Computed values

When tetragonal K₂SnBr₆ is calculated with MACE-MPA-0 (machine-learned potential), the mean atomic volume is 36.3 Å^3/atom.

We ran PET-OMAD-S (machine-learned potential) on Ba₂LaTaO₆ in C2/m ((001) plane strained biaxially by +2%) and found that its mean atomic volume is 16.4 Å^3/atom.

When Sr₂ZrTiO₆ in I4/m (in the unit cell of Sr₂HfZrO₆) is calculated with DFT-PBE, the mean nearest-neighbour distance is 2.173 angstrom and the mean Ti-site bond distance (CN = 6) is 2.023 angstrom.

When Ba2CoGaF9 in P21 is calculated with PBE+U, the magnetic moment per atom is 0.23 μB/atom.

When RbK₂Mn₂F₇ in I4/mmm ((001) plane strained biaxially by +0.5%) is calculated with MACE-MPA-0 (machine-learned potential) (remark: not the ground state), the mean atomic volume is 17.2 Å^3/atom.

We ran DFT (r2SCAN) on pyrophanite (MnTiO₃) in R-3 (remark: not the ground state) and found that its effective mass of electrons is 2.21 m_e.

When Y5AlN6 in P31m is calculated with DFT-PBEsol, the hole effective mass (harmonic mean over directions) is 0.506 m_e.

We ran DFT-PBE on In2PAs in P-4m2 (at 1 GPa) and found that its a is 4.271 angstrom, its lattice constant c is 6.032 angstrom, its mass per unit volume is 5.064 g/cm3, its mean nearest-neighbour distance is 2.600 angstrom, its minimum first-shell distance around P is 2.585 angstrom and its longest P bond length in the first coordination shell is 2.585 angstrom.

When In₂GaP₂As in Imm2 is calculated with DFT-PBE, the effective mass of electrons is 0.03 m_e.

We ran PBE+U on Eu₇Co₄InGa₁₂ in P4/m and found that its maximum local spin moment is 6.760 μB.

We ran GW (G0W0@PBEsol) on ordered In₀.₇₅Al₀.₂₅P in P-4m2 and found that its computed lowest direct bandgap is 1.712 eV. In experiments on In0.75Al0.25P (alloy, P63mc), the band gap is 2.05 eV (nanostructure, 300 K, cathodoluminescence).

We ran rev-vdW-DF2 on GeBi₄Te₇ in P-3m1 and found that its a is 4.389 angstrom, its lattice constant c is 23.98 angstrom, its mass per unit volume is 7.476 g/cm3, its mean nearest-neighbour distance is 3.083 angstrom, its minimum first-shell distance around Ge is 3.024 angstrom and its longest Ge bond length in the first coordination shell is 3.024 angstrom. Experimentally, GeBi4Te7 (P-3m1) has a = 4.36, c = 23.92 Å (powder XRD) and a density of 7.638 g/cm³ (trigonal, calculated from X-ray cell).

When Mn₄Zr₂Si₅ in Ibam is calculated with DFT-PBE, the E_f is -0.59 eV per atom.

We ran DFT-PBE on ordered SnS₁.₂₅Se₀.₇₅ in Cm and found that its computed VBM–CBM gap is 0.83 eV. In the lab, SnS1.25Se0.75 (alloy, P-3m1) shows an optical gap of 1.71 eV (300 K, piezoreflectance).

We ran GLLB-SC on BaSrTi₂O₆ in I4mm ((001) plane strained biaxially by +2.4%) and found that its effective mass of electrons is 0.81 m_e.

We ran DFT-PBE on GaAlN2 in P3m1 (-0.75% uniaxial strain along [0001]) and found that its mean transverse normal strain is 0.144 %.

When K₃TaNb₂O₉ in P4mm (uniaxially strained by +3% along [110]) is calculated with HSE06@PBE, the computed lowest direct bandgap is 3.981 eV.

When Cu2ZnSiSe4 in P-3m1 is calculated with PBE+D3(BJ), the mass per unit volume is 5.246 g/cm3, the mean nearest-neighbour distance is 2.318 angstrom, the a is 3.661 angstrom, the lattice constant c is 14.63 angstrom and the mean Cu-site bond distance (CN = 2) is 2.248 angstrom. As measured, Cu2ZnSiSe4 (orthorhombic wurtz-stannite, Pmn21) has a density of 5.22 g/cm³ (observed).

When Hf₂SSe₂Te in P3m1 (shear strain of +1.12% between the [11-20] and [0001] directions) is calculated with r²SCAN+D3(BJ), the mean nearest-neighbour distance is 2.660 angstrom, the minimum first-shell distance around Hf is 2.559 angstrom and the longest Hf bond length in the first coordination shell is 2.868 angstrom.

When HfNb2N3 in P-3m1 is calculated with LAK, the near-Fermi-level density of states (DOS, window half-width ≈ 0.2 eV) is 0.410 states/eV per atom.

We ran DFT-PBE on Ni₉Al₃C in P4/mmm (at a pressure of 6 GPa) and found that its a is 3.674 angstrom, its lattice constant c is 10.40 angstrom, its mass per unit volume is 7.347 g/cm3, its mean nearest-neighbour distance is 2.219 angstrom, its minimum first-shell distance around Al is 2.449 angstrom and its longest Al bond length in the first coordination shell is 2.656 angstrom.

We ran DFT (LDA) on cuprite Cu₂O and found that its computed lowest direct bandgap is 0.475 eV. Measurements on it find a band gap of 2.17 eV (cuprite).

We ran DFT-PBE on Ta2RuIrO8 in Cmmm and found that its E_f is -1.85 eV per atom.

When rock-salt NaBr in Fm-3m (-2.4% biaxial strain in the (001) plane) is calculated with AM05, the min. optical phonon freq. at Γ (imag. as negative) is 107.8 cm-1, the ε∞ (isotropic average) is 2.880, the zero-frequency electronic refractive index (directional average) is 1.697 and the birefringence (ne − no) is 0.003. Experiment gives unstrained NaBr (Fm-3m) a refractive index of 1.641 (at 589 nm, 298 K). Experiment gives unstrained NaBr (NaCl structure, Fm-3m) an electronic permittivity of 2.62 (square of refractive index).